Calculated properties

## orthorhombic Sn2Ca7GeN2 (space group Cmmm, orthorhombic), V_Ca^{×} center (site 3 of 4), 24-atom cell, μi = μi(pure element)
DFT (PBEsol) results
E_f: 3.3 eV

## tetragonal AgAuMg2 (space group P4/mmm, tetragonal), V_Au^{×} center, 32-atom cell, μi = μi(pure element)
PET-OMat-S (machine-learned potential) results
E_f: 1.4 eV

## K3Cl2I (space group P-3m1)
MACE-MPA-0+D3(BJ) (machine-learned potential) results
polycrystalline shear modulus in the Voigt-Reuss-Hill approximation: 8.30 GPa
Young's modulus (Voigt–Reuss–Hill average): 21.45 GPa
C11: 29.06 GPa
C12: 11.88 GPa
C13: 13.27 GPa
C33: 21.03 GPa

## hexagonal GaZr3N2 (space group P6_3/mmc, hexagonal), C_N center, 1/12 substitution
HSE06 hybrid DFT results
substitution energy E_sub: 1.5 eV

## tetragonal Ga3Pt4HfCa2 (space group P-4m2, tetragonal), C_i^{×} center, 30-atom cell, μi = μi(pure element)
HSE06 hybrid DFT results
remark: doubtful: it includes the strain energy of another functional's geometry
E_f: 1.2 eV

## B20 NiSi (space group P213)
MGGAC results
near-Fermi-level density of states (DOS, window half-width ≈ 0.4 eV): 0.320 states/eV per atom

## monoclinic Zr4Hf3N7 (space group C2/m, monoclinic), V_Hf^{×} center (site 2 of 2), 42 atoms per supercell
HSE06 hybrid DFT results
near-Fermi-level density of states (DOS, window half-width ≈ 0.4 eV): 0.245 states/eV per atom

## monoclinic SnAu9 (space group C2/m, monoclinic)
HISS results
near-Fermi-level density of states (DOS, window half-width ≈ 0.2 eV): 0.232 states/eV per atom

## delafossite copper gallium oxide (space group R-3m, rhombohedral)
HISS+SOC results
theoretical min. direct gap: 4.826 eV
measured: CuGaO2 (Pna21): band gap 1.47 eV (powder, diffuse reflectance absorption edge)

## hexagonal pentatitanium trisilicide (space group P6_3/mcm, hexagonal), Bi_Si center, 1/18 substitution
r²SCAN+rVV10 results
near-Fermi-level density of states (DOS, window half-width ≈ 0.4 eV): 0.658 states/eV per atom

## triclinic Ag2BaGeSeTe3 (space group P1, triclinic), V_Ag^{×} center (site 1 of 2), 32 atoms per supercell
HSE06 hybrid DFT results
theoretical largest energy gap near the Fermi level: 0.394 eV
theoretical E_gap (HOMO-LUMO): 0.000 eV

## (11-20)-oriented rhombohedral InScO surface (space group R-3m, rhombohedral), 10.3 Å thick film
HSE06 hybrid DFT results
near-Fermi-level density of states (DOS, window half-width ≈ 0.2 eV): 0.246 states/eV per atom

## (111)-oriented cubic PdRb2F6 surface (space group Fm-3m, cubic), 19.8 Å thick film
HSE06 hybrid DFT results
theoretical band gap: 4.7 eV

## orthorhombic CdCu2GeS2Te2 (space group Fmm2, orthorhombic), Ge_Te^{×} center, 32-atom cell, μi = μi(pure element)
DFT (PBEsol) results
E_f: 1.2 eV

## GdIr2Si2 (space group I4/mmm)
DFT (PBEsol) results
remark: not the ground state
a: 4.047 Å
unit-cell edge length c: 9.951 Å
ρ_calc: 12.18 g/cm3
average nearest-neighbor distance: 2.535 Å
shortest interatomic distance d_min: 2.391 Å
measured: a = 4.06, c = 9.93 Å (X-ray diffraction)

## MoSi2-type Au2Al (space group I4/mmm), (100) surface, 11.7 Å film
vdW-DF-cx results
near-Fermi-level density of states (DOS, window half-width ≈ 0.2 eV): 0.268 states/eV per atom

## monoclinic lutetium tantalate (space group C2/m, monoclinic), N_O center (next to 1 Lu and 2 Ta), 1/24 substitution
DFT (PBEsol) results
total spin moment ms of the cell: 1 μB
largest local magnetic moment (spin contribution): 0.561 μB

## tetragonal In3La5 (space group I4/mcm, tetragonal)
PET-MAD-S 1.6 (machine-learned potential) results
cell volume per atom: 32 Å³ per atom

## orthorhombic Cu2Pt3Fe (space group Cmmm, orthorhombic)
DFT (PBEsol) results
B0: 222 GPa

## C14 Co2Nb
r2SCAN meta-GGA results
near-Fermi-level density of states (DOS, window half-width ≈ 0.4 eV): 1.141 states/eV per atom
spin polarization P close to the Fermi level: -20.33 %
largest local magnetic moment (spin contribution): 1.807 μB

## Sr2MgS3 (space group P-3m1)
DFT (PBEsol) results
B0: 59 GPa

## monoclinic PtHf2Se4TeS (space group Cm, monoclinic)
rev-vdW-DF2 results
frequency of the highest optical mode at Γ in the computed cell: 310.3 1/cm

## (0001)-oriented trigonal NiPt3Co2 surface (space group P-3m1, trigonal), 6.4 Å thick film
r2SCAN meta-GGA results
vacuum work function: 4.9 eV

## tetragonal TlKSe2 (space group I4/mcm, tetragonal)
WC results
theoretical min. direct gap: 1.163 eV

## HgCdS2, (100) film, film thickness ~10 Å, {110}-oriented with respect to the parent cubic axes, Se in place of the outermost S
HSE06 hybrid DFT results
theoretical band gap: 1.7 eV

## NaTi5Se8 (space group C2/m), neutral Ti vacancy (site 3 of 3), 28-atom cell
HSE06 hybrid DFT results
near-Fermi-level density of states (DOS, window half-width ≈ 0.4 eV): 0.371 states/eV per atom

## orthorhombic GaTi3C (space group Cmcm, orthorhombic)
TM results
remark: doubtful: it includes the strain energy of another functional's geometry
formation enthalpy: -0.8 eV/atom

## (010)-oriented orthorhombic tellurium dioxide surface (space group Fdd2, orthorhombic), 13.2 Å thick film
r²SCAN+D4 results
CBM depth below vacuum: 2.6 eV

## (110)-oriented tetragonal Zn2Ni3W surface (space group P4/mmm, tetragonal), 7.5 Å thick film
r2SCAN meta-GGA results
surface energy: 2.3 J m⁻²

## MgTm (space group Pm-3m)
DFT (PBEsol) results
near-Fermi-level density of states (DOS, window half-width ≈ 0.2 eV): 4.539 states/eV per atom
Fermi velocity averaged over the Fermi surface: 0.814 10⁵ m/s
spin polarization P close to the Fermi level: -81.45 %
largest local magnetic moment (spin contribution): 1.265 μB

## AgCu2Al (space group P4mm), (110) surface, 4.3 Å film
HSE06 hybrid DFT results
remark: doubtful: it includes the strain energy of another functional's geometry
surface energy: 1.1 J m⁻²

## WMoAl2 (space group P4mm), (110) surface, 4.6 Å film
mBEEF results
vacuum work function: 4.5 eV